First-principles data

Formula	Symmetry	System	experiment	Theory	Calculated electronic band gap [eV]
As2S3	P-1	+1.5% uniaxial strain along [010]	unstrained As2S3 (amorphous): optical gap 2.3 eV (absorption edge, glass)	r²SCAN+D3(BJ)	2.13
Tl2Te	P-3m1	+4.5% biaxial strain in the (0001) plane	-	WC	0.18
Ag	Im-3m	-	Ag (Fm-3m): band gap 0 eV (a metal, no gap)	DFT-HSE06	0.00
AlBrF	P-1	-	-	HSE06+D3(BJ)	4.13
TiNb3W3Al	R3	+0.75% uniaxial strain along [11-20]	-	DFT-HSE06	0.00
Cs2TiI6	Fm-3m	-	optical gap 1.02 eV (powder, indirect optical onset)	DFT-HSE06	1.85
Pd2PtC2	C2	-4.5% biaxial strain in the (010) plane, other dimensions held	-	DFT-r2SCAN	0.00
In7GaSe4S4	P3m1	+3% biaxial strain in the (0001) plane, other dimensions held	-	evGW0@r²SCAN	1.13
K2TeBr4I2	C2/m	-3% biaxial strain in the (010) plane, other dimensions held	-	HSEsol	2.31
Ta2Nb3Pd	Cmmm	-	-	DFT-HSE06	0.00
TlSnSbBr6	P312	on the lattice of TlGeSbBr6	-	DFT-HSE06	2.47
Nb2Co3Cu	R-3m	-	-	HSE12	0.00
WV2S4Se2	P-6m2	on the lattice of WTa2S4Se2	-	HSE06+D3(BJ)	0.00
C7H5Cl2NO2	P-1	-	-	rVV10	2.49
Sn2BiPSe5	Cmc21	-	-	DFT-HSE06	0.00
Cu3Mo13	Amm2	-	-	rev-vdW-DF2	0.00
B2ClBr5	Pm	-	-	HSE06+D3	5.07
RbPbCl3	R-3	-	-	DFT-r2SCAN	4.11
Fe3Se4	C2/m	-2% uniaxial strain along [100]	unstrained Fe3Se4 (C2/m): band gap 0 eV (metallic, no gap)	LAK	0.00
MgCd2SnSe4	Imm2	-	-	rev-vdW-DF2	0.00
LuAlSi2	P-3m1	-	-	PBEsol+SOC	0.00
SiGe	P4322	-	Si0.5Ge0.5 (alloy, amorphous): optical gap 1.45 eV (film, hydrogenated a-Si,Ge:H, about 50 at.% Ge, glow discharge, Tauc plot)	r²SCAN0	1.67
TiSOCl6	P-1	-1% biaxial strain in the (001) plane	-	r²SCAN+D3(BJ)	2.68
SrNbF6	Fm-3m	-	-	PBEsol+DMFT	1.25